Simulation summary

Formula, Symmetry, System, Method, Remark, Computed minimum direct band gap [eV], lab value
lead bromide (PbBr2), Cmce, -, HSE, doubtful: a label or description may not fit the structure that was computed, 3.447, "PbBr2 (Pnma): band gap = 4.1 eV (8 K, two-photon excitation spectroscopy)"
Ga3P2As, I-4m2, "(100) surface, 7.7 Å film", PW91, -, 1.633, -
B20 RuGe, -, -, LAK, -, 0.390, "band gap = 0.15 eV (B20 cubic, ceramic, electrical resistivity)"
bismuth tellurochloride (BiTeCl), P63mc, -, HSEsol, -, 1.674, "band gap = 0.7 eV (polar hexagonal layered, optical spectroscopy)"
Al2SeS, R3m, "atomically thin sheet, 3-layer slab", HSE03, -, 3.031, -
anatase-type zirconia(110) surface, -, film thickness 7.1 Å, HSE, -, 4.789, "bulk ZrO2 (monoclinic, P21/c): smallest direct gap = 5.3 eV (electron energy loss spectroscopy)"
Li2VO2F, C2/m, "(110) surface, 7.9 Å film", HSE, -, 1.845, -
Sc2BiSbSe4Te2, Cm, "sheet, 1 layer", LAK, -, 1.690, -